1. ScTa2Ga4 (I4/mmm, no. 139): HSEsol (remark: without LO-TO splitting) highest zone-center phonon 286 cm-1
2. ZrTaNb (P3m1, no. 156): MACE-MPA-0 (machine-learned potential) (remark: without LO-TO splitting) highest zone-center phonon 135 cm-1
3. Cs2SiCl5Br (I4mm, no. 107): DFT (PBEsol) (remark: without LO-TO splitting) highest zone-center phonon 412 cm-1
4. LaNi2GeSb (P4/nmm, no. 129): PET-OMat-S (machine-learned potential) (remark: without LO-TO splitting) highest zone-center phonon 237 cm-1
5. Sr2Rh4CuSb3 (P-4m2): SevenNet-l3i5 (machine-learned potential) (remark: without LO-TO splitting) highest zone-center phonon 202 cm-1
6. K2TeCl4Br2 (I4/mmm, no. 139): PET-MAD-S 1.6 (machine-learned potential) (remark: without LO-TO splitting) highest zone-center phonon 281 cm-1
7. PbCd2SSe2 (Cm, no. 8): DFT (PBEsol) (remark: without LO-TO splitting) highest zone-center phonon 272 cm-1
8. Na2CeN2 (P-3m1, no. 164): PET-OMat-S (machine-learned potential) (remark: without LO-TO splitting) highest zone-center phonon 448 cm-1
9. CoPt2Cu5 (I4/mmm, no. 139): MACE-MPA-0 (machine-learned potential) (remark: without LO-TO splitting) highest zone-center phonon 229 cm-1
10. ZrCu4Mg (F-43m, no. 216): PET-OMat-S (machine-learned potential) (remark: without LO-TO splitting) highest zone-center phonon 301 cm-1
11. TiPdGe (P-6m2, no. 187): DFT (PBEsol) (remark: without LO-TO splitting) highest zone-center phonon 257 cm-1
12. K2SnBrI3 (I4mm): PET-OMat-S (machine-learned potential) (remark: without LO-TO splitting) highest zone-center phonon 125 cm-1
13. Ca2FeO3 (Immm, no. 71): PET-OMat-S (machine-learned potential) (remark: without LO-TO splitting) highest zone-center phonon 671 cm-1
14. Ni7Ag2 (P-62m): MACE-MPA-0 (machine-learned potential) (remark: without LO-TO splitting) highest zone-center phonon 271 cm-1
15. Cr2NiB2 (Immm): DFT (PBEsol) (remark: without LO-TO splitting) highest zone-center phonon 842 cm-1
16. cubic perovskite LaTiO3: DFT (PBEsol) (remark: without LO-TO splitting) highest zone-center phonon 644 cm-1 [experimental value: LaTiO3 (Pnma): highest zone-centre phonon = 655 cm⁻¹ (300 K, polarized micro-Raman)]
17. Ta4B3P (R-3m): PET-MAD-S 1.6 (machine-learned potential) (remark: without LO-TO splitting) highest zone-center phonon 662 cm-1
18. PtCu6Ga (P-6m2, no. 187): PET-OMat-S (machine-learned potential) (remark: without LO-TO splitting) highest zone-center phonon 228 cm-1
19. InBi2S4 (Pbam): MACE-MPA-0 (machine-learned potential) (remark: doubtful: it relaxed to a cell whose proportions differ from the given one's by over 8%; without LO-TO splitting) highest zone-center phonon 253 cm-1
20. Ni4Cd3Al (I4/mmm, no. 139): MACE-MPA-0 (machine-learned potential) (remark: without LO-TO splitting) highest zone-center phonon 246 cm-1
21. CsLaS2 (R-3m, no. 166), biaxial ε∥ = +0.8%, (11-20) plane: DFT (PBEsol) (remark: without LO-TO splitting) highest zone-center phonon 238 cm-1
22. NaO2Cl (Cmcm): DFT (PBEsol) (remark: without LO-TO splitting) highest zone-center phonon 804 cm-1
23. Hg3SnS4 (Pm-3m, no. 221): DFT-LDA (remark: without LO-TO splitting) highest zone-center phonon 270 cm-1
24. Ba3Zn2O5 (Immm, no. 71): CHGNet 0.3.0 (machine-learned potential) (remark: without LO-TO splitting) highest zone-center phonon 418 cm-1
25. K2S5 (C2/m, no. 12): DFT-LDA (remark: without LO-TO splitting) highest zone-center phonon 467 cm-1
26. Ru9Al (P-6m2): SevenNet-0 (machine-learned potential) (remark: without LO-TO splitting) highest zone-center phonon 265 cm-1
27. Rh2Sn3Pb (Fmm2, no. 42): PET-OMat-S (machine-learned potential) (remark: without LO-TO splitting) highest zone-center phonon 206 cm-1
28. MnZn12 (Im-3): DFT (PBEsol) (remark: without LO-TO splitting) highest zone-center phonon 243 cm-1
29. Ag2ZnSiS2Se2 (C2): PET-MAD-S 1.6 (machine-learned potential) (remark: without LO-TO splitting) highest zone-center phonon 478 cm-1
30. CoPtNi3Al3 (P4mm, no. 99): HSE06 hybrid DFT (remark: without LO-TO splitting) highest zone-center phonon 402 cm-1
31. Y2Mg3Si2 (C2/m): PET-OMat-S (machine-learned potential) (remark: without LO-TO splitting) highest zone-center phonon 385 cm-1
32. Ti3SiC4 (P-6m2, no. 187): GFN1-xTB (tight binding) (remark: without LO-TO splitting) highest zone-center phonon 684 cm-1